With MACE-MPA-0 (machine-learned potential), we obtain for Mg7Mn in Fm-3m (on the lattice of Mg7Ti) an isotropic aggregate V_P of 5.468 km/s, a transverse acoustic velocity v_T in polycrystalline form of 2.935 km/s and a Debye temperature from elastic constants of 348.6 K.

With PET-OMat-S (machine-learned potential), we obtain for intermetallic Ni₄AgCuSn₂ in R3̄m, no. 166 (+1.6% biaxial strain in the (0001) plane) a total energy per atom referenced to zero strain of 5.833 meV per atom and an average in-plane normal stress (+ tensile, − compressive) of 4.076 GPa.

Calculations on C₃Ge₂Si₃Sn₂ in R3m, no. 160 (-1% biaxial strain in the (0001) plane) with PET-OMat-S (machine-learned potential) yield a cell volume per atom of 17 Å^3/atom.

Calculations on cubic Laves phase Al₂Lu with rev-vdW-DF2 yield a cell volume per atom of 19 Å^3/atom.

When unstrained MnNi3 (Pm-3m) is measured, the volume is 11.60 Å³/atom (diffraction). Calculations on L12 MnNi3 in Pm-3m (+1% uniaxial strain along [111]) with MACE-MPA-0 (machine-learned potential) yield a cell volume per atom of 12 Å^3/atom.

Calculations on the platinum lead silicide Pt₂PbSi in Pmc2₁, no. 26 with PBE yield a density of states within about 0.2 eV of the Fermi energy of 0.432 states/eV per atom.

With PBE, we obtain for intermetallic Ni₃Ag₃Sn₂ in Pm, no. 6 (+3.6% biaxial strain in the (001) plane) a lattice parameter a of 5.561 Å, a cell length b of 4.555 Å, a lattice constant c of 5.347 Å, a ρ_calc of 9.059 g/cm3, an average nearest-neighbor distance of 2.639 Å and a d_min(Ni–first shell) of 2.570 Å.

In the lab, ZrO2 (P21/c) shows a volume of 11.88 Å³/atom (diffraction). With PET-OMat-S+D3(BJ) (machine-learned potential), we obtain for anatase-type ZrO2 in I41/amd a cell volume per atom of 14 Å^3/atom.

As measured, HfTiO4 (orthorhombic, Pbcn) has an optical gap of 3.42 eV (film, annealed, indirect allowed transition, XPS Hf:Ti 0.38:0.62, optical absorption). Calculations on HfTiO4 in P-4m2 with B3LYP yield a calculated band gap E_g of 4.1 eV.

Measurements on WN (P-6m2) find a volume of 10.23 Å³/atom (diffraction). With CHGNet 0.3.0 (machine-learned potential), we obtain for the tungsten nitride WN in P6₃mc, no. 186 a cell volume per atom of 12 Å^3/atom.

Calculations on TiNiAl2 in I4/mmm (+4.5% uniaxial strain along [001]) with PBE (remark: doubtful) yield a density of states within about 0.2 eV of the Fermi energy of 0.930 states/eV per atom, a total energy per atom referenced to zero strain of 0.478 meV per atom and a uniaxial stress (+ tensile, − compressive) of 0.618 GPa.

With r²SCAN, we obtain for HORb in Cmcm, no. 63 (remark: without LO-TO splitting) a top zone-centre optical mode of 3792 cm^-1.

Calculations on CNTiV in R3m, no. 160 (on the lattice of TiNbCN) with rev-vdW-DF2 yield a density of states within about 0.2 eV of the Fermi energy of 0.519 states/eV per atom and an average band velocity magnitude at E_F of 3.550 10⁵ m/s.

With PBEsol, we obtain for SrTl in Pm-3m (+2.4% biaxial strain in the (001) plane) a lowest optical-branch frequency at the BZ center (negative for an imaginary mode) of 85.90 cm^-1.

With PBEsol, we obtain for CuInO2 in P4mm a lattice parameter a of 3.936 Å, a lattice constant c of 3.112 Å, a ρ_calc of 7.244 g/cm3, an average nearest-neighbor distance of 2.055 Å, a d_min(Cu–first shell) of 1.979 Å and a longest Cu–neighbour distance in the first coordination sphere of 1.979 Å.

In the lab, Ru2Si3 (P-4c2) shows a band gap of 0.44 eV (high-temperature, thermal gap). With PBEsol, we obtain for tetragonal Ru₂Si₃ a calculated band gap E_g of 0.4 eV.